{"formula": "tetragonal KNaHI", "sg": "No. 99", "xc": "SevenNet-l3i5+D3(BJ) (machine-learned potential)", "volume [Å³ per atom]": 30.9}
{"formula": "graphite (C)", "sg": "P63/mmc", "case": "-0.5% biaxial strain in the (0001) plane", "xc": "rev-vdW-DF2", "strain normal to the (0001) plane [%]": -0.103}
{"formula": "trigonal HfSiC2", "sg": "No. 156", "xc": "HSE06@PBE", "theoretical smallest direct gap [eV]": 1.566}
{"formula": "hexagonal LiCdC12", "sg": "No. 191", "xc": "MACE-MPA-0 (machine-learned potential)", "remark": "doubtful: it relaxed to a cell whose proportions differ from the given one's by over 8%", "formation energy [eV per atom]": -0.09}
{"formula": "LiNbO3-type lithium tantalate", "case": "ε_biax = +2.4% in the (0001) plane, all other strains zero", "xc": "GGA-PBEsol", "theoretical smallest direct gap [eV]": 3.683, "measured": "unstrained LiTaO3 (R3c): smallest direct gap = 4.9 eV (298 K)"}
{"formula": "Al2SeS", "sg": "R3m", "xc": "PET-OMat-S+D3(BJ) (machine-learned potential)", "lowest optical phonon at the zone centre (negative if imaginary) [cm⁻¹]": -30.37}
{"formula": "NaLi3H4", "sg": "Pmmm", "case": "-1.5% biaxial strain in the (100) plane", "xc": "mBJ", "remark": "doubtful", "electron effective mass [electron masses]": 0.54}
{"formula": "trigonal Pt3SSe5", "sg": "No. 156", "case": "(0001) in-plane biaxial strain of +1%", "xc": "PBE+D3(BJ)", "lattice constant a [Å]": 3.779, "lattice constant c [Å]": 14.11, "density [g/cm³]": 9.633, "mean distance to the nearest neighbour [Å]": 2.511, "shortest distance from Se to its first shell of neighbours [Å]": 2.517, "longest distance from Se to its first shell of neighbours [Å]": 2.528}
{"formula": "hexagonal HfVN2", "sg": "No. 187", "xc": "r²SCAN", "density of states within about 0.2 eV of the Fermi level [states/eV per atom]": 0.441, "mean Fermi velocity [10⁵ m/s]": 3.258}
{"formula": "rhombohedral LuAP", "sg": "No. 161", "case": "(0001) in-plane biaxial strain of +1.6%", "xc": "GGA-PBEsol", "lowest optical phonon at the zone centre (negative if imaginary) [cm⁻¹]": 94.76, "mean electronic relative permittivity": 4.216, "long-wavelength refractive index (mean over directions)": 2.053, "birefringence (extraordinary less ordinary index)": -0.049, "measured": "unstrained LuAlO3 (Pnma): refractive index = 1.94 (298 K, Ce-activated)"}
{"formula": "awaruite (Ni3Fe)", "case": "(001) in-plane biaxial strain of -1.5%", "xc": "r²SCAN", "density of states at the Fermi level [states/eV per atom]": 0.617, "mean Fermi velocity [10⁵ m/s]": 3.891, "spin polarisation near the Fermi level [%]": -58.83, "largest spin moment on one atom [μB]": 3.163, "energy relative to the unstrained cell [meV/atom]": 4.275, "mean in-plane stress, positive in tension [GPa]": -4.552, "measured": "unstrained Ni3Fe (Pm-3m): ordered moment = 2.97 μB (for Fe, neutron diffraction)"}
{"formula": "tetragonal ordered Cd0.5Hg0.5I2", "sg": "No. 115", "xc": "PET-OMat-S+D3(BJ) (machine-learned potential)", "volume [Å³ per atom]": 40.3}
{"formula": "ReSTe", "sg": "P63mc", "xc": "PBE+D3(BJ)", "formation energy [eV per atom]": -0.12}
{"formula": "beta-silicon nitride", "case": "(10-10) in-plane biaxial strain of -2%", "xc": "SevenNet-0+D3(BJ) (machine-learned potential)", "energy relative to the unstrained cell [meV/atom]": 12.02, "mean in-plane stress, positive in tension [GPa]": -9.366}
{"formula": "tetragonal Th2Al", "sg": "No. 140", "xc": "r²SCAN+D3(BJ)-ATM", "density of states within about 0.2 eV of the Fermi level [states/eV per atom]": 0.861}
{"formula": "A-type lanthanum oxide", "xc": "RPBE", "theoretical smallest direct gap [eV]": 4.109, "measured": "La2O3 (C-form, Ia-3): optical gap = 5.6 eV (film, onset of strong absorption, UV absorption edge)"}
{"formula": "orthorhombic disilicon dinitride oxide", "sg": "No. 36", "case": "(001) in-plane biaxial strain of -0.8%", "xc": "PBEsol+D3(BJ)", "electron effective mass [electron masses]": 0.46}
{"formula": "tetragonal CsNaNiF4", "sg": "No. 107", "xc": "GGA-PBEsol", "volume [Å³ per atom]": 16.9}
{"formula": "TaNbCN", "sg": "Cm", "case": "at 1.5 GPa", "xc": "GGA-PBE", "density of states within about 0.2 eV of the Fermi level [states/eV per atom]": 0.522, "mean Fermi velocity [10⁵ m/s]": 3.363}
{"formula": "orthorhombic Pb4SSeTe2", "sg": "No. 25", "case": "(010) in-plane biaxial strain of +0.8%", "xc": "GGA-PBE", "volume [Å³ per atom]": 32.3}
{"formula": "Nb2CO2", "case": "atomically thin sheet, isotropic in-plane strain of -2%", "xc": "r²SCAN", "work function [eV]": 5.82}
{"formula": "orthorhombic CrMnO4", "sg": "No. 65", "case": "under uniaxial strain of -0.75% in the [100] direction", "xc": "PET-OMat-S (machine-learned potential)", "energy relative to the unstrained cell [meV/atom]": 0.673, "uniaxial stress, positive in tension [GPa]": -2.959}
{"formula": "Li2SrGeS4", "sg": "I-42m", "case": "+0.8% biaxial strain in the (001) plane", "xc": "PBE+D3", "hole mass (harmonic mean over directions) [m_e]": 0.786, "energy relative to the unstrained cell [meV/atom]": 0.688, "mean in-plane stress, positive in tension [GPa]": 0.656}
{"formula": "trigonal RbAgGeF6", "sg": "No. 156", "case": "under uniaxial strain of -0.8% in the [0001] direction", "xc": "GGA-PBE", "volume [Å³ per atom]": 17.0}
{"formula": "WMo", "sg": "Cmmm", "case": "+0.5% uniaxial strain along [001]", "xc": "LDA", "density of states within about 0.2 eV of the Fermi level [states/eV per atom]": 0.539, "mean Fermi velocity [10⁵ m/s]": 8.022}
{"formula": "orthorhombic YSc2Ga2N5", "sg": "No. 44", "case": "+1.6% strain along the [001] axis, no transverse cell relaxation", "xc": "LDA", "theoretical smallest direct gap [eV]": 0.847}
{"formula": "γ-iron", "xc": "r²SCAN", "remark": "not the ground state", "magnetic moment [μB per atom]": 2.83, "measured": "Fe (fcc, Fm-3m): saturation moment per atom = 2.5 μB (film, metastable fcc, epitaxial, high-spin, lattice constant 3.65 A)"}
{"formula": "TiSiO4", "sg": "Cmmm", "xc": "PW91", "hole mass (harmonic mean over directions) [m_e]": 1.783}
{"formula": "K2BiCPO7", "sg": "P21/m", "case": "+3% uniaxial strain along [100]", "xc": "optB88-vdW", "theoretical band gap [eV]": 3.98}
{"formula": "cubic Cs2NaCrF6", "sg": "No. 225", "xc": "GGA-PBE", "magnetic moment [μB per atom]": 0.30}
{"formula": "monoclinic HfPtS4", "sg": "No. 10", "case": "under uniaxial strain of -0.8% in the [001] direction", "xc": "PBE+D3(BJ)", "hole mass (harmonic mean over directions) [m_e]": 0.550, "energy relative to the unstrained cell [meV/atom]": 0.414, "uniaxial stress, positive in tension [GPa]": -0.728}
{"formula": "Ba2LaCu2TlO7", "sg": "Pmm2", "case": "-0.5% uniaxial strain along [001]", "xc": "r²SCAN", "volume [Å³ per atom]": 14.9}